First-principles data

pyrochlore gadolinium titanate, Ca_Gd, 1 out of 8
functional: HSE06 hybrid DFT
remark: doubtful: the run may have ended in a false, metastable or unconverged electronic or spin state
theoretical largest gap near EF: 4.127 eV
theoretical HOMO-LUMO gap: 0.000 eV
measured: undoped Gd2Ti2O7 (cubic pyrochlore, Fd-3m): band gap = 3.5 eV

hafnium germanate (space group No. 15)
functional: HSE06 hybrid DFT
theoretical largest gap near EF: 6.179 eV
theoretical HOMO-LUMO gap: 6.179 eV

Mg₂Zn₅STe₆ (space group No. 160)
functional: HSE06 hybrid DFT
theoretical largest gap near EF: 1.442 eV
theoretical HOMO-LUMO gap: 1.442 eV

Cd6SSe3Te2 (space group Pm), Bi substituting for Te (site 1 of 2), 1 in 8
functional: HSE06 hybrid DFT
remark: doubtful
theoretical largest gap near EF: 0.238 eV
theoretical HOMO-LUMO gap: 0.238 eV

AgHgSI (space group No. 19), Br_I, 1 out of 8
functional: HSE06 hybrid DFT
theoretical largest gap near EF: 2.561 eV
theoretical HOMO-LUMO gap: 2.561 eV

ordered GeSe₀.₂₅Te₀.₇₅ (space group No. 8), V_Se⁰, 32-atom simulation cell
functional: TASK
theoretical largest gap near EF: 0.222 eV
theoretical HOMO-LUMO gap: 0.222 eV

Ba₅Bi₂OTe (space group No. 123), I_Te, 1 out of 4
functional: r2SCAN meta-GGA
theoretical largest gap near EF: 0.724 eV
theoretical HOMO-LUMO gap: 0.000 eV

magnesium molybdate (space group No. 63)
functional: r2SCAN meta-GGA
theoretical largest gap near EF: 4.334 eV
theoretical HOMO-LUMO gap: 4.334 eV
measured: MgMoO4 (C2/m): optical gap = 4.97 eV (the energy at which the edge's Urbach tails converge, from 100 to 500 K, by optical absorption, on a single crystal)